According to r²SCAN+U, Al7CrO10(OH)4 (space group P1) has a max. atomic moment of 2.39 μ_B.
According to r²SCAN+D4, orthorhombic bismuth oxyfluoride (space group Cmcm, #63) has a density of 9.50 g/cm³ and an energy above the convex hull of competing phases of 43 meV/atom. Experimentally, BiOF (E0_1 type, P4/nmm) has a density of 9.1 g/cm³.
According to r²SCAN+U+rVV10, CrNbCl6 (space group C2/m) (remark: the magnetic order is undecided) has a total magnetic moment per atom of 0.38 μ_B/atom.
At the r2SCAN meta-GGA level, orthorhombic AgBi<sub>2</sub>CuSe<sub>4</sub> (space group Imma, #74) shows a calculated band-gap energy of 0.26 eV.
According to r2SCAN meta-GGA, monoclinic Rb<sub>2</sub>CO<sub>2</sub>(C<sub>2</sub>O<sub>4</sub>) (space group P2/m, #10) has a mean atomic volume of 16.5 Å³/atom.
At the r2SCAN meta-GGA level, CuPt-ordered GaAlAs2 (space group R3m) shows a density of 4.48 g/cm³, an energy above the convex hull of competing phases of 3 meV/atom and a crystal binding energy relative to isolated atoms of 3.58 eV/atom.
At the PBEsol+DMFT at 600 K, paramagnetic level, orthorhombic iron(II) oxide (space group Immm, #71) (double counting: following, kelvin: 600) shows a calculated energy gap of the paramagnetic state from dynamical mean-field theory of 2.4 eV, a largest dynamically screened local magnetic moment along a single axis in the paramagnetic phase (DMFT) of 3.9 μ_B and a maximum DMFT instantaneous local moment √⟨m_z²⟩ of 3.87 μ_B.
According to r²SCAN+U, rhombohedral zinc hexafluorotitanate (space group R-3, #148) has a total magnetic moment per atom of 0.00 μ_B/atom.
According to r2SCAN meta-GGA, tetragonal Sc<sub>2</sub>MgNi<sub>2</sub> (space group P4/mbm, #127) (no spin) has a density of 4.51 g/cm³, a crystal binding energy relative to isolated atoms of 4.17 eV/atom and a density of states at the Fermi energy of 0.86 per eV per atom.
According to HSE06 hybrid DFT, orthorhombic KY<sub>2</sub>CuSe<sub>4</sub> (space group Cmcm, #63) has a calculated lowest direct bandgap of 1.98 eV, a density of 4.80 g/cm³ and an energy above the convex hull of competing phases of -8 meV/atom.
According to harmonic phonons (r²SCAN+U, with PBE+U+D3's Born charges), cubic Cs<sub>2</sub>NaCeI<sub>6</sub> (space group Fm-3m, #225) has a minimum Γ-point optical phonon frequency using r2SCAN with a Hubbard U correction (imaginary modes negative) of -21 cm⁻¹, a max. phonon frequency at q = 0 (r2SCAN+U, without NAC) of 149 cm⁻¹, a min ω<sub>ph</sub>(q) over cell-doubling q (r2SCAN+U, < 0 if imaginary) of -21 cm⁻¹, a r2SCAN+U most negative phonon frequency (0 if no imaginary modes) of -21 cm⁻¹ and a maximum phonon frequency (r2SCAN+U) of 170 cm⁻¹.
According to r²SCAN+U, TlNi3O6 (space group C2/m) has a mean atomic volume of 11.8 Å³/atom.
According to r²SCAN+rVV10, VI2 (space group Pbcn) has a calculated lowest direct bandgap of 1.64 eV.
According to HSE06+D3, monoclinic TlHgAuSe<sub>2</sub> (space group P2/c, #13) has a formation energy from the elements of -0.20 eV/atom.
According to r2SCAN meta-GGA, trigonal Fe<sub>2</sub>UO<sub>6</sub> (space group P-31m, #162) has a density of 7.19 g/cm³, an energy above the convex hull of competing phases of 42 meV/atom and a crystal binding energy relative to isolated atoms of 5.87 eV/atom.
According to r²SCAN+U, Na2Fe3SbO8 (space group P4332) (remark: the magnetic order is undecided) has a max. atomic moment of 3.98 μ_B, a J<sub>s</sub> of 0.35 T and a min(E<sub>non</sub>-FM) − E<sub>FM</sub> of -19 meV per magnetic atom.
At the r2SCAN meta-GGA level, triclinic Mn<sub>2</sub>(BO<sub>3</sub>)(CO<sub>3</sub>) (space group P-1, #2) shows a total magnetic moment per atom of 0.00 μ_B/atom.
According to HSE06 hybrid DFT, tetragonal Sr<sub>2</sub>MgTeO<sub>6</sub> (space group I4/m, #87) has a calculated band-gap energy of 4.58 eV.
At the HSEsol level, emplectite BiCuS<sub>2</sub> shows a mean atomic volume of 21.3 Å³/atom. In the lab, it shows a volume of 21.81 Å³/atom (diffraction).
According to r2SCAN meta-GGA, rhombohedral LaOF (space group R-3m) has a density of 6.04 g/cm³ and a crystal binding energy relative to isolated atoms of 6.71 eV/atom. In experiments on LaOF (phase not stated), the density is 6.02 g/cm³.
According to r²SCAN+U, Fe3O(TeO3)3Cl (space group P21/c) has a max. atomic moment of 3.97 μ_B, a J<sub>s</sub> of 0.00 T and a min(E<sub>non</sub>-FM) − E<sub>FM</sub> of -62 meV per magnetic atom.
According to HSE06 hybrid DFT, antiperovskite Sr3SbN (space group Pm-3m) has a calculated band-gap energy of 0.97 eV. In experiments on it, the band gap is 1.15 eV (powder, diffuse reflectance).
According to r2SCAN meta-GGA, tetragonal Th<sub>2</sub>TiGeO<sub>8</sub> (space group I-4m2, #119) has a density of 6.73 g/cm³, an energy above the convex hull of competing phases of 16 meV/atom and a crystal binding energy relative to isolated atoms of 6.97 eV/atom.
According to DD-RSH-CAM with spin-orbit coupling, La(SeO4)Br (space group C2/m) has a calculated band-gap energy of 5.53 eV.